Simulation summary

compound & symmetry & theory & result & observed \\
\hline
Heusler MnFe₂Si & - & vdW-DF3-opt2 & average volume per atom 10.7 A^3/atom & volume = 10.92 Å³/atom (diffraction) \\
C15 Rh₂Y & - & r2SCAN0 & unit-cell edge length a 7.445 Å & a = 7.459 Å (C15 Cu2Mg type) \\
CaGeO₃ perovskite & Pnma & PBE0 & elastic modulus C33 354 GPa; elastic modulus C44 135 GPa; elastic modulus C66 151 GPa & - \\
rock-salt LaSb & Fm-3m & PBEsol & formation energy per atom -1.25 eV per atom & formation enthalpy = -261.1 kJ/mol, or -1.353 eV/atom (300 K, direct-reaction isoperibol calorimetry) \\
InGdBa₂Te₅ & Cmc2₁ & r2SCANh & Gd spin magnetic moment m_s 7.05 μ_B & - \\
spinel Co₃O₄ & - & optB86b-vdW & unit-cell edge length a 8.050 Å & a = 8.085 Å (powder XRD) \\
TlCr5Se8 & C2/m & PBE+U & Cr spin magnetic moment m_s 3.20 μ_B & - \\
β′-ZnCu & - & revPBE & formation energy per atom -0.09 eV per atom & formation enthalpy = -23 kJ/mol, or -0.12 eV/atom \\
Ni₃TeO₆ & R3 & MS2 & total magnetic moment per atom 0.20 μ_B/atom & - \\
Ta₂NiO₆ & P4₂/mnm & r2SCAN0 & calculated bandgap 5.60 eV & - \\
Mg₃B₂O₆ & Pnnm & revPBE+D3 & unit-cell edge length a 4.513 Å; lattice parameter b 5.398 Å; unit-cell edge length c 8.430 Å & a = 4.497, b = 5.398, c = 8.416 Å (diffraction, on the paper's own axes) \\
HgSO₄ & Pmn2₁ & r2SCAN+rVV10 & unit-cell edge length a 6.621 Å; lattice parameter b 4.741 Å; unit-cell edge length c 4.803 Å & a = 6.581, b = 4.785, c = 4.821 Å (diffraction, on the paper's own axes) \\